First-principles data

LiMgNiPb (F-43m) was studied in RPA@r2SCAN (remark: doubtful: it includes the strain energy of another functional's geometry), where its E_f equals -0.21 eV atom⁻¹.
Within GGA-PBEsol, InAsO4 (P21/c) is found to have an electron band mass of 0.20 m_e.
Within GGA-PBEsol, K2AlGaS4 (C2) is found to have an electron band mass of 0.41 m_e.
Within SevenNet-0 (machine-learned potential), BaCa2ZnSi2O8 (P-3m1) is found to have an E_f of -2.78 eV atom⁻¹.
Within SevenNet-l3i5 (machine-learned potential), Be2Si2NAs3 (C2) is found to have an E_f of -0.32 eV atom⁻¹.
Ti4CN3 (Cmmm) (+1.6% uniaxial strain along [010]) was studied in HSE, where its near-Fermi-level density of states (DOS, window half-width ≈ 0.2 eV) equals 0.243 states/eV per atom.
Within GGA-PBEsol, MgYNi4 (F-43m) (+2% uniaxial strain along [110]) is found to have a cell volume per atom of 13.8 Å³/atom.
Within HSE, lead metastannate (C2/m) is found to have a calculated direct gap E_g,dir of 3.144 eV and an optical transition energy (median) of 7.595 eV. Measurements on PbSnO3 (Fd-3m) find a band gap of 2.8 eV (powder, UV-vis diffuse reflectance).
Within HSE, tetragonal mercury oxide (remark: doubtful: it includes the strain energy of another functional's geometry) is found to have an E_f of -0.08 eV atom⁻¹. In the lab, HgO (Pnma) shows a formation enthalpy of -90.8 kJ/mol (298 K).
Within rVV10, Pu4BiAs3 (Pm-3m) is found to have a total magnetic moment per atom of 2.50 μB per atom.
Sr2LaWO6 (C2/m) (+0.5% biaxial strain in the (001) plane) was studied in GGA-PBEsol, where its near-Fermi-level density of states (DOS, window half-width ≈ 0.2 eV) equals 0.425 states/eV per atom, its E_strained − E_unstrained equals 0.285 meV per atom and its mean in-plane stress (negative in compression) equals 0.737 GPa.
Within vdW-DF3-opt2, A15 V3Ir is found to have a near-Fermi-level density of states (DOS, window half-width ≈ 0.2 eV) of 0.672 states/eV per atom.